DFT results

Task: estimate the SCAN result for a (11-20)-oriented surface of MgCd4Se2Te3 (R3m) (8.9 Å film).
Answer: CBM depth below vacuum 4.0 eV

Task: estimate the r²SCAN+D3(BJ) result for an ultrathin sheet of alpha-ZrNCl (3 layers).
Answer: CBM depth below vacuum 4.5 eV

Q: What does HSE03 give for the (100) surface of Cs2PdHgCl6 (I4/mmm) (14.8 Å film)?
A: The CBM depth below vacuum is 4.4 eV.

Task: estimate the DFT-LDA result for an ultrathin sheet of CaMgP2Se6 (R3) (3 layers).
Answer: CBM depth below vacuum 4.3 eV

Experimentally, the (110) surface of InP (F-43m) has an electron affinity of 4.4 eV ((110) face, derived from the photoelectric threshold).
Task: estimate the WC result for a (110)-oriented surface of cubic InP (F-43m) (18.7 Å film).
Answer: CBM depth below vacuum 4.2 eV

Q: What does vdW-DF-cx give for a (010)-oriented surface of NiWO4 (P2_1/c) (7.0 Å film)?
A: The CBM depth below vacuum is 6.2 eV.

Q: What does optPBE-vdW give for a (110)-oriented surface of La2OSe2 (Cmc2_1) (4.0 Å film)?
A: The CBM depth below vacuum is 3.1 eV.

Q: What does rVV10 give for an ultrathin sheet of Mo5Se8Te2 (Cm) (2 layers)?
A: The CBM depth below vacuum is 4.0 eV.

Task: estimate the r2SCAN meta-GGA result for a (010)-oriented surface of InGaS2 (C2/c) (11.9 Å film).
Answer: CBM depth below vacuum 5.3 eV

Q: What does DFT-LDA give for a (110)-oriented surface of AuAlS2 (P2/c) (12.6 Å film)?
A: The CBM depth below vacuum is 4.9 eV.

Q: What does HSE06 hybrid DFT give for an ultrathin sheet of Ca2PbBr6?
A: The CBM depth below vacuum is 3.2 eV.

Q: What does vdW-DF3-opt1 give for a (100)-oriented surface of In3GaAlSb5 (Imm2) (9.0 Å film)?
A: The CBM depth below vacuum is 4.2 eV.

Q: What does r²SCAN+D3(BJ) give for an ultrathin sheet of TaMo3ReS10 (Cm) (2 layers) (remark: doubtful)?
A: The CBM depth below vacuum is 4.9 eV.

Q: What does DFT (PBEsol) give for a (110)-oriented surface of Mg2SeTe (I-42d) (17.5 Å film)?
A: The CBM depth below vacuum is 3.6 eV.

Task: estimate the MS1 result for an ultrathin sheet of ScSbSeTe2 (C2/m) (2 layers).
Answer: CBM depth below vacuum 4.2 eV

Q: What does BEEF-vdW give for an ultrathin sheet of HfSeHBr (R3m) (1 layer) (remark: doubtful)?
A: The CBM depth below vacuum is 4.2 eV.

Q: What does optPBE-vdW give for a (110)-oriented surface of CuAsTe3 (Cmc2_1) (12.4 Å film)?
A: The CBM depth below vacuum is 4.4 eV.

Task: estimate the HISS result for Al substituting for Ge in a sheet of GeSe (3.7% Al) (remark: doubtful).
Answer: CBM depth below vacuum 3.3 eV

Task: estimate the TASK result for an ultrathin sheet of InAlSe3 (R3m) (1 layer) (remark: doubtful).
Answer: CBM depth below vacuum 4.5 eV

Q: What does r2SCAN meta-GGA give for an ultrathin sheet of TiP2O6F2 (P-3) (2 layers)?
A: The CBM depth below vacuum is 5.1 eV.

Task: estimate the r2SCAN meta-GGA result for the (11-20) surface of In2GaPSb2 (P3m1) (4.4 Å film).
Answer: CBM depth below vacuum 3.7 eV

Task: estimate the DFT-LDA result for the (010) surface of Ga3Al2P4Sb (Cm) (7.9 Å film).
Answer: CBM depth below vacuum 4.3 eV

Q: What does PBEsol+D3(BJ) give for an ultrathin sheet of InSe3 (P1) (1 layer) (remark: doubtful)?
A: The CBM depth below vacuum is 4.2 eV.

Q: What does r2SCAN meta-GGA give for a (010)-oriented surface of laurionite-type BaHOCl (7.1 Å film)?
A: The CBM depth below vacuum is 0.7 eV.

Task: estimate the HSE06 hybrid DFT result for a (11-20)-oriented surface of LaAuAsH (P3m1) (8.7 Å film).
Answer: CBM depth below vacuum 3.5 eV

Task: estimate the HISS result for an ultrathin sheet of SnAu2F8 (P-1) (2 layers).
Answer: CBM depth below vacuum 6.9 eV

Q: What does HISS give for an ultrathin sheet of Bi2Sb4S3Te6 (Cm) (1 layer) (remark: doubtful)?
A: The CBM depth below vacuum is 4.5 eV.

Q: What does r2SCAN meta-GGA give for a (10-10)-oriented surface of Pb2SnS2Se (P-3m1) (10.9 Å film)?
A: The CBM depth below vacuum is 3.9 eV.

Q: What does PBEsol+D3(BJ) give for the (11-20) surface of Cd3STe2 (P3m1) (11.1 Å film)?
A: The CBM depth below vacuum is 4.2 eV.

Q: What does PBEsol+U give for a (100)-oriented surface of SrCaCr2O8 (I-4m2) (3.7 Å film)?
A: The CBM depth below vacuum is 3.7 eV.

Q: What does rVV10 give for an ultrathin sheet of In2Ga2Se3Te (Pm) (2 layers) (remark: doubtful)?
A: The CBM depth below vacuum is 4.9 eV.

Task: estimate the DFT-LDA result for the (11-20) surface of HgSnSe (P3m1) (4.1 Å film).
Answer: CBM depth below vacuum 4.0 eV